Calculated properties

TlFeBr2F [P4/mmm]
functional: HSE06
calculated electronic band gap: 2.29 eV

W₂Ru₅ZnB₂ [P4/mbm]
functional: r2SCAN
EFG V_zz (W): -17.1 ×10²¹ V/m²
W-site field-gradient asymmetry parameter: 0.78
EFG V_zz (Zn): -0.34 ×10²¹ V/m²
Zn-site field-gradient asymmetry parameter: 0.00
magnitude of the Zn quadrupole coupling constant: 1.02 MHz
frequency of the uppermost Zn NQR line: 0.305 MHz

AgInGa4Te8 [C2]
functional: r²SCAN+rVV10
occupied Ga 4s band center relative to the valence band maximum: -7.15 eV
number of 4p electrons per gallium atom in filled states: 1.9
number of 5s electrons per tellurium atom in filled states: 1.7
occupied Te 5s band center relative to the valence band maximum: -11.14 eV
number of 5p electrons per tellurium atom in filled states: 4.3
occupied Te 5p band center relative to the valence band maximum: -2.65 eV

Cr₆CN₃ [P1]
functional: r2SCAN
g(E_F): 0.24 per eV per atom

Fr₃ICl₂ [P3̄m1]
functional: r²SCAN shifted to the HSE06 gap + SOC
refractive index in the long-wavelength limit: 1.67
electronic contribution to the dielectric constant: 2.80
refractive index at 589 nm: 1.70
birefringence Δn at long wavelengths: 0.009
birefringence at 589 nm: 0.010
V_d: 33

LaNiGa3 [I-4m2]
functional: r2SCAN
intensity reflection coefficient at 450 nm: 50 %
intensity reflection coefficient at 550 nm: 51 %
intensity reflection coefficient at 633 nm: 47 %
intensity reflection coefficient at 650 nm: 47 %

NbTe₂ [R3̄m]
functional: r²SCAN+rVV10
V/N: 27.5 Å³ per atom
measured: NbTe2 (C2/m): volume 26.20 Å³/atom (diffraction)

ThOI [R3̄m]
functional: r²SCAN+rVV10
EFG V_zz (Th): 11.7 ×10²¹ V/m²
Th-site field-gradient asymmetry parameter: 0.00
magnitude of the Th quadrupole coupling constant: 876 MHz
frequency of the uppermost Th NQR line: 263 MHz
EFG V_zz (O): 0.41 ×10²¹ V/m²
O-site field-gradient asymmetry parameter: 0.00